DFT results

Within SevenNet-0 (machine-learned potential), Cd2ScBiO6 [R3, no. 146] (remark: without LO-TO splitting) is found to have a top zone-centre optical mode of 626 cm^-1.
Within DFT (r2SCAN), Hf4Si2CN [P-3m1, no. 164] is found to have an incompressibility of 179 GPa.
Within rVV10, VPt3Se4Te4 [P3m1] (spins ferromagnetic) is found to have a magnetic moment of 0.1 μB/atom.
Within hybrid DFT (HSE06), hexagonal LiO (+1.5% uniaxial strain along [1-100], other dimensions held) is found to have an electron band mass of 0.84 m₀.
Within PET-OMAD-S (machine-learned potential), InAlN2 [C2/m, no. 12] is found to have an E_form of -0.4 eV per atom.
Within DFT-PBEsol, GdOCl [P4/nmm] (-1.5% uniaxial strain along [001]) is found to have a calculated band-gap energy of 3.1 eV.
inverse spinel NiGa2O4 [Imma, no. 74] was studied in hybrid DFT (HSE06), where its calculated band-gap energy equals 3.0 eV. As measured, NiGa2O4 (alloy, Fd-3m) has a band gap of 3.8 eV (film, spectroscopic ellipsometry).
C16H15 [P-1, no. 2] was studied in r2SCAN+D3(BJ), where its E_form equals -0.1 eV per atom.
Within MS2, Ca2NbBiO6 [R3, no. 146] is found to have an electron band mass of 1.53 m₀.
Ga2Sn4BiAs [Aem2, no. 39] (+1.2% biaxial strain in the (001) plane) was studied in PET-OMat-S (machine-learned potential), where its mean atomic volume equals 33 A^3/atom.
Hf3TiRh4Ge4 [Pm, no. 6] was studied in PET-OMat-S (machine-learned potential), where its mean atomic volume equals 16 A^3/atom.
Within HSEsol, Mo2ReSnS8 [Pm] is found to have a density of states within about 0.4 eV of the Fermi energy of 0.207 states/eV per atom.
Within DFT (LDA), Ag3P11 [Cm, no. 8] (at 1.5 GPa) is found to have an electron band mass of 0.48 m₀.
Within MACE-MPA-0 (machine-learned potential), Pb3Sn2SSe4 [R3m, no. 160] is found to have an E_form of -0.5 eV per atom.
Within TASK, SnGeS4 [P-42c, no. 112] (on the lattice of SnGeSe4) is found to have an electron band mass of 0.42 m₀.
BaGd2Se3 [P-3m1, no. 164] was studied in PET-OMat-S (machine-learned potential) (remark: not the ground state), where its incompressibility equals 53 GPa.
TiZn2Al5 [C2/m, no. 12] (-1% biaxial strain in the (010) plane) was studied in DFT (r2SCAN), where its longest center-to-vertex distance in the Al coordination polyhedron equals 3.063 Å and its lattice strain perpendicular to the (010) planes equals 0.579 %.
CoNi4Al5 [P3m1, no. 156] (at 8 GPa) was studied in PBEsol+SOC, where its density of states within about 0.2 eV of the Fermi energy equals 0.670 states/eV per atom, its maximum spin magnetic moment on a single atom equals 0.975 Bohr magnetons and its largest absolute orbital contribution to an atom's magnetic moment equals 0.061 Bohr magnetons.
Within DFT (r2SCAN), C2H2N4O12 [P2_1/c, no. 14] (-1.2% biaxial strain in the (010) plane) is found to have an electron band mass of 7.47 m₀.
BaCo6As2 [P4/mmm, no. 123] (+1.6% biaxial strain in the (001) plane) was studied in SevenNet-0 (machine-learned potential), where its strain energy per atom equals 2.611 meV atom⁻¹ and its mean in-plane normal stress in the tension-positive convention equals 1.610 GPa.
Within PET-OMat-S (machine-learned potential), La2NiLiGe4 [Amm2] is found to have an E_form of -0.7 eV per atom.
Within DFT (r2SCAN), Cs2Mg2KTlTe4 [Cm, no. 8] (+1.5% shear strain between [100] and [010]) is found to have a calculated band-gap energy of 2.1 eV.
PbNb2O2F8 [P-1, no. 2] was studied in rev-vdW-DF2 (remark: doubtful), where its electron band mass equals 4.37 m₀.
SrAg4 [I4/mmm] was studied in DFT-PBEsol, where its wavenumber of the lowest-lying optical phonon at the Brillouin zone centre (negative if imaginary) equals 61.47 cm^-1.
Within DFT-PBEsol, chalcopyrite CdSnAs2 [I-42d] is found to have a C44 of 31.82 GPa, a Voigt-Reuss-Hill Poisson ratio ν_VRH of 0.310, a longitudinal wave velocity of the polycrystalline aggregate of 3.913 km/s, a speed of sound (shear waves, polycrystal) of 2.055 km/s and an elastic-constant Debye temperature T_D of 225.5 K. As measured, CdSnAs2 (I-42d) has a transverse speed of sound of 2.06 km/s and a Debye temperature of 223 K (from elastic constants).
In2Al5As4Sb3 [R3m, no. 160] (on the lattice of Ga2Al5As4Sb3) was studied in DFT-PBEsol, where its calculated band-gap energy equals 0.0 eV.
Sc2ZrNiCu2Ga3 [Imm2, no. 44] was studied in DFT-PBEsol, where its mean atomic volume equals 16 A^3/atom.
SnPtO4 [Cmmm, no. 65] (+1.5% biaxial strain in the (100) plane) was studied in r2SCAN+D3(BJ), where its mean atomic volume equals 12 A^3/atom.
Within SevenNet-l3i5 (machine-learned potential), Sc5RhNi4 [P4/mmm, no. 123] is found to have a wavenumber of the lowest-lying optical phonon at the Brillouin zone centre (negative if imaginary) of 44.19 cm^-1.
BaZn2O3 [Immm, no. 71] (on the lattice of SrZn2O3) was studied in DFT-PBEsol, where its average nearest-neighbour interatomic distance equals 2.089 Å and its mean bond length between the Ba site and its 8 nearest neighbours equals 2.709 Å.
PtIn2GeO6 [R3, no. 146] (+2.4% uniaxial strain along [0001]) was studied in hybrid DFT (HSE06), where its strain energy per atom equals 2.735 meV atom⁻¹ and its uniaxial stress (+ tensile, − compressive) equals 3.263 GPa.
W3S2Se4 [P3m1] (+0.5% uniaxial strain along [11-20]) was studied in r2SCAN+rVV10, where its mean atomic volume equals 20 A^3/atom.